Computed values

[r²SCAN] NaBa2AgBr6 (space group #146), P = 2 GPa (remark: without LO-TO splitting): ω_max(Γ) = 221 cm-1
[GGA-PBEsol] AgHg2ScSe3S (space group #8), using the AgHg2GaSe3S cell parameters (remark: without LO-TO splitting): ω_max(Γ) = 353 cm-1
[HISS] Ta4Mo (space group #166) (remark: without LO-TO splitting): ω_max(Γ) = 236 cm-1
[GGA-PBEsol] Y2ScInN4 (space group #123) (remark: without LO-TO splitting): ω_max(Γ) = 490 cm-1
[HSE] ZrAuZn4 (space group #191) (remark: without LO-TO splitting): ω_max(Γ) = 216 cm-1
[GGA-PBEsol] CoNi2CuAl4 (space group #47) (remark: without LO-TO splitting): ω_max(Γ) = 373 cm-1
[SOGGA] FrBiBr6 (space group #148) (remark: without LO-TO splitting): ω_max(Γ) = 155 cm-1
[r²SCAN] AgHg2AlO4 (space group #121) (remark: without LO-TO splitting): ω_max(Γ) = 701 cm-1
[PET-OMat-S (machine-learned potential)] iridium (space group #166) (remark: without LO-TO splitting): ω_max(Γ) = 174 cm-1
[N12] Hg4CdSeTe4 (space group #160) (remark: without LO-TO splitting): ω_max(Γ) = 154 cm-1
[r²SCAN] NaAgS (space group #67) (remark: without LO-TO splitting): ω_max(Γ) = 321 cm-1
[r²SCAN] LaPtZn (space group #194) (remark: without LO-TO splitting): ω_max(Γ) = 191 cm-1
[r²SCAN] Ge2BiAsTe5 (space group Cm) (remark: without LO-TO splitting): ω_max(Γ) = 192 cm-1
[GGA-PBEsol] AlBAs2 (space group #160) (remark: without LO-TO splitting): ω_max(Γ) = 656 cm-1
[GGA-PBEsol] Nb3Au (space group #223), (111) biaxial strain, ε = +1.5% (remark: without LO-TO splitting): ω_max(Γ) = 231 cm-1
[GGA-PBEsol] zinc selenide (space group #160), (0001) biaxial strain, ε = -2% (remark: without LO-TO splitting): ω_max(Γ) = 242 cm-1; vs measured: unstrained ZnSe (zincblende, F-43m): highest zone-centre phonon 207 cm⁻¹ (Raman scattering)